DFT results

We ran PBEsol on Sc4CuTe (P21/m, No. 11) and found that its D(E) averaged from about 0.4 eV below to about 0.4 eV above EF is 1.113 states/eV per atom.
We ran SevenNet-0 (machine-learned potential) on Au substituting for Sn in hexagonal Mn3Sn (P63/mmc) (1 in 6) and found that its substitution energy is 0.72 eV.
We ran rVV10 on a neutral Se vacancy (site 2 of 3) in Hf4SnS7Se3 (P3m1, No. 156) (45-atom cell, from the pure elements) and found that its ΔEf is 3.32 eV.
In the lab, undoped Zn3Ta2O8 (C2/c) shows a band gap of 4.5 eV (powder, UV-Vis diffuse reflectance). When Sn substituting for Ta in Zn3Ta2O8 (C2/c) (1 in 4) is calculated with HISS, the calculated maximum gap around the Fermi energy is 3.969 eV, the calculated E_LUMO − E_HOMO is 1.721 eV, the total magnetic moment per cell is 1 μ_B and the maximum spin magnetic moment on a single atom is 0.780 μ_B.
We ran HSE06 on the (100) surface of Rb2PtTe2 (Immm) (4.0 Å film) (remark: doubtful: it includes the strain energy of another functional's geometry) and found that its surface formation energy is 0.49 J m-2.
We ran HSE06 on a neutral H interstitial in Nb8Pd (I4/mmm) (27-atom cell, Pd-rich) (remark: doubtful: it includes the strain energy of another functional's geometry) and found that its ΔEf is -0.52 eV.
When the (100) surface of K2CdSbH (P21/m) (21.2 Å film) is calculated with LDA, the ionization potential is 1.85 eV.
When NpSb2 (Cmce, No. 64) is calculated with SOGGA, the net spin moment is 1.24 μ_B/atom.
When Mn2Fe2Co3 (Imm2, No. 44) is calculated with r2SCAN, the calculated band gap Eg is 0.00 eV.
We ran SevenNet-0 (machine-learned potential) on Ta6WC7 (C2/m, No. 12) and found that its bulk modulus B0 is 321 GPa.
We ran HSE06 on a neutral Hf-on-Ga antisite (next to 4 Ga, 2 Hf and 6 Ti) in HfTi5Ga6 (Immm, No. 71) (36-atom cell, from the pure elements) (remark: doubtful: it includes the strain energy of another functional's geometry) and found that its ΔEf is 2.12 eV.
When Mg5PdAg4 (P4/mmm) is calculated with SOGGA (remark: doubtful: it includes the strain energy of another functional's geometry), the formation energy per atom is -0.31 eV/atom.
We ran HSEsol on the Cs2NaFeH6 (11-20) surface (P-3m1, No. 164) (9.2 Å film) and found that its maximum spin magnetic moment on a single atom is 0.974 μ_B.
Experimentally, Co3B (Pnma) has a saturation moment per atom of 0.84 μB (printed per 3d atom). When Co3B (I-42m, No. 121) is calculated with r2SCAN, the net spin moment is 1.10 μ_B/atom.
We ran SevenNet-l3i5 (machine-learned potential) on Zn3CdSSeTe2 (Amm2, No. 38) and found that its vt (polycrystal) is 1.888 km s⁻¹ and its θD from elastic constants is 209.9 K.
We ran WC on the (0001) surface of TiW3 (R-3m) (5.5 Å film) and found that its work function φ is 3.40 eV.
When Ga2Al6N7P (P3m1) is calculated with optPBE-vdW, the D(E) averaged from about 0.4 eV below to about 0.4 eV above EF is 0.060 states/eV per atom.
We ran r2SCAN on In3AlP3As (Pmm2) and found that its cell length a is 4.128 Å, its lattice parameter b is 8.278 Å and its lattice parameter c is 5.832 Å.
When Ag2TlAlS4 (I-4, No. 82) is calculated with r2SCAN, the mean atomic volume is 23.3 A^3/atom.
We ran SevenNet-0 (machine-learned potential) on a neutral Cu-on-Zn antisite in PdCuZn2 (P4/mmm, No. 123) (32-atom cell, from the pure elements) and found that its ΔEf is 0.36 eV.
When RbAlPH (P63mc, No. 186) is calculated with PBEsol (remark: without LO-TO splitting), the ω_max(Γ) is 1658 1/cm.
We ran SevenNet-l3i5 (machine-learned potential) on the LaHfSbO6 (11-20) surface (P312, No. 149) (10.8 Å film) and found that its surface formation energy is 1.13 J m-2.
We ran PBEsol on a neutral S-on-Sn antisite in WTiSn2S8 (C2/m, No. 12) (24-atom cell) (remark: doubtful: the cell's symmetry or starting geometry may have kept it from a lower structure) and found that its D(E) averaged from about 0.4 eV below to about 0.4 eV above EF is 0.346 states/eV per atom.
We ran r2SCAN on the (100) surface of KP (P212121) (15.0 Å film) and found that its average nearest-neighbor distance ⟨dNN⟩ is 2.710 Å, its z_max − z_min of the slab's atomic positions is 14.28 Å and its separation of the closest pair of atoms is 2.116 Å.
When WPt9In2 (P4/mmm, No. 123) is calculated with PET-MAD-S 1.6 (machine-learned potential), the bulk modulus B0 is 186 GPa.
When In-site Mg (site 3 of 6) in In6AlAs4Sb3 (Cm, No. 8) (1 in 18) is calculated with r2SCAN+rVV10, the substitution energy is -0.08 eV.
We ran r2SCAN on the CaYAuSn (110) surface (F-43m, No. 216) (10.3 Å film) and found that its work function φ is 3.35 eV.
We ran r2SCAN on Zr-site Ta in Sr2ZrPbO6 (P21/c, No. 14) (1 in 4) and found that its cell length a is 5.831 Å, its lattice parameter b is 5.929 Å, its lattice parameter c is 10.14 Å, its average bond length at the dopant site (6 nearest neighbors) is 1.998 Å and its change in average atomic volume is 0.578 %.
We ran HSE06+D3 on Ti2SeS5 (Pm, No. 6) and found that its ⟨dNN⟩ for S is 2.215 Å and its ⟨dNN⟩ for Se is 2.165 Å.
When the (100) surface of LaTiAlGe2 (I-4m2) (6.1 Å film) is calculated with PBEsol, the D(E) averaged from about 0.2 eV below to about 0.2 eV above EF is 0.910 states/eV per atom.
We ran WC on the Pd8ZnIn2 (110) surface (C2/m, No. 12) (11.7 Å film) and found that its work function φ is 4.41 eV.
We ran PBEsol on Ti4In2C (I41/amd) and found that its c33 is 192.0 GPa, its c44 is 53.12 GPa, its VRH Poisson's ratio is 0.278, its polycrystalline P-wave velocity is 5.910 km s⁻¹, its vt (polycrystal) is 3.280 km s⁻¹ and its θD from elastic constants is 432.6 K.